First-principles data

Q: What does r2SCAN meta-GGA give for AsNiSc [No. 189]?
A: The V/N is 15.2 A^3/atom.

Task: estimate the DFT (PBE) result for HfLu2O4S [No. 166].
Answer: V/N 13.9 A^3/atom

Q: What does r2SCAN meta-GGA give for BrCl5V3 [No. 8]?
A: The V/N is 21.8 A^3/atom.

Task: estimate the r2SCAN meta-GGA result for O6SrV2 [No. 12].
Answer: V/N 15.4 A^3/atom
Experimentally, O6SrV2 (Pnma) has a volume of 12.49 Å³/atom (diffraction).

Q: What does r2SCAN+rVV10 give for Ca4SeS3 [Cmmm]?
A: The V/N is 23.6 A^3/atom.

Task: estimate the r2SCAN meta-GGA result for Al8La3Sr [No. 115].
Answer: V/N 22.6 A^3/atom

Q: What does r2SCAN meta-GGA give for Mg3O12Sc2Si3 [No. 122]?
A: The V/N is 10.7 A^3/atom.

Q: What does r2SCAN+rVV10 give for H3HoO3 [No. 146]?
A: The V/N is 12.4 A^3/atom.
As measured, H3HoO3 (P63/m) has a volume of 8.63 Å³/atom (diffraction).

Task: estimate the DFT (PBE) result for AlCa2Zn3 [No. 166].
Answer: V/N 20.5 A^3/atom

Task: estimate the DFT (PBE) result for Ce2CrN3 [No. 71].
Answer: V/N 13.6 A^3/atom

Task: estimate the r2SCAN+rVV10 result for B2O7Sr2Zn2 [No. 149].
Answer: V/N 13.3 A^3/atom

Task: estimate the r2SCAN+U+rVV10 result for CoThI6 [C2].
Answer: V/N 40.2 A^3/atom

Q: What does r2SCAN meta-GGA give for BeCl3Tl [No. 62]?
A: The V/N is 25.4 A^3/atom.

Q: What does DFT (PBE) give for BF4K [No. 82]?
A: The V/N is 15.5 A^3/atom.
In experiments on BF4K (Pnma), the volume is 11.61 Å³/atom (diffraction).

Q: What does DFT (PBE) give for hexagonal CsAlF4 [P-62m]?
A: The V/N is 17.0 A^3/atom.
Experimentally, CsAlF4 (P-62m) has a volume of 16.12 Å³/atom (diffraction).

Q: What does DFT (PBE) give for HN3Si2 [No. 36]?
A: The V/N is 10.3 A^3/atom.

Q: What does r2SCAN+rVV10 give for Cs2Se3Th [No. 12]?
A: The V/N is 37.4 A^3/atom.

Q: What does r2SCAN meta-GGA give for AlLiS2 [No. 155]?
A: The V/N is 24.6 A^3/atom.

Task: estimate the r2SCAN meta-GGA result for LaPt3Si2 [No. 191].
Answer: V/N 17.8 A^3/atom

Q: What does r2SCAN meta-GGA give for F6MgSn2 [No. 15]?
A: The V/N is 20.2 A^3/atom.

Task: estimate the HSE06 hybrid DFT result for B2BeO6Si [No. 1].
Answer: V/N 9.2 A^3/atom

Q: What does r2SCAN+rVV10 give for Li2S [No. 189]?
A: The V/N is 14.1 A^3/atom.
In experiments on Li2S (Fm-3m), the volume is 15.62 Å³/atom (diffraction).

Task: estimate the vdW-DF-cx result for Hg2Pd2Se3S [P1].
Answer: V/N 22.1 A^3/atom

Q: What does r2SCAN meta-GGA give for Li3LuO3 [R-3c]?
A: The V/N is 11.6 A^3/atom.